First-principles data

Calculations on Bi2Ge3O9 (P63/m, no. 176) with r²SCAN+rVV10 yield an E_form of -1.70 eV per atom.
With r2SCAN, we obtain for In3ZnTi4 (P4/mmm, no. 123) (spin-restricted) an E_form of -0.24 eV per atom.
With r²SCAN+rVV10, we obtain for Nb2SiTe4 (P-1, no. 2) an E_form of -0.57 eV per atom.
With r²SCANh, we obtain for NbTl3O4 (Imm2, no. 44) an E_form of -1.71 eV per atom.
With r2SCAN, we obtain for Pt2CsP2 (I4/mmm, no. 139) an E_form of -0.58 eV per atom.
With HSE06, we obtain for TiDySbO6 (P312, no. 149) an E_form of -2.70 eV per atom.
With r2SCAN, we obtain for Sc3GaC (Pm-3m) an E_form of -0.79 eV per atom.
With r2SCAN, we obtain for Ni4ErP2 (P42/mnm, no. 136) an E_form of -0.88 eV per atom.
With HSE06, we obtain for ZrCuCsS3 (Cmcm, no. 63) an E_form of -1.45 eV per atom.
With HSE06, we obtain for MgZnO2 (Pna21) an E_form of -2.13 eV per atom.
Calculations on 1T-ZrTe2 (P-3m1) with optB86b-vdW yield an E_form of -0.90 eV per atom. Experiment gives ZrTe2 (P-3m1) a formation enthalpy of -294.1 kJ/mol (powder, 298.15 K, fluorine combustion calorimetry).
With HSE06, we obtain for SiTeS (Pbam, no. 55) an E_form of -0.42 eV per atom.
Calculations on holmium oxysulfate (Ho2O2(SO4)) (C2/c, no. 15) with r²SCAN+rVV10 yield an E_form of -3.04 eV per atom.
With r²SCAN+rVV10, we obtain for Bi2Te2S (Pnma, no. 62) an E_form of -0.28 eV per atom.
With r²SCAN+U, we obtain for V4Zn2O9 (P-1, no. 2) an E_form of -2.25 eV per atom.
With r²SCAN+rVV10, we obtain for titanium arsenide (TiAs) (P63/mmc, no. 194) an E_form of -1.08 eV per atom.
Calculations on Be2TlRb3F8 (P-3m1, no. 164) with r²SCAN0 yield an E_form of -3.16 eV per atom.
With optB86b-vdW, we obtain for Al2CS (I-42d, no. 122) an E_form of -0.66 eV per atom.
Calculations on MgAs2 (C2/m, no. 12) with r²SCAN+rVV10 yield an E_form of -0.11 eV per atom.
With r²SCANh, we obtain for PaScS4 (R-3m, no. 166) an E_form of -1.86 eV per atom.
With PBEsol, we obtain for Zr3ScN (Pm-3m, no. 221) an E_form of -0.79 eV per atom.
With r2SCAN, we obtain for NiY2Ge6 (Cmce, no. 64) an E_form of -0.59 eV per atom.
Calculations on MnCo2Ge (Fm-3m, no. 225) with r2SCAN yield an E_form of -0.27 eV per atom. When it is measured, the formation enthalpy is -126.4 kJ/mol, or -0.3275 eV/atom (powder, 298 K, high-temperature direct synthesis calorimetry).
Calculations on RuNb (P4/mmm, no. 123) with r2SCAN yield an E_form of -0.23 eV per atom.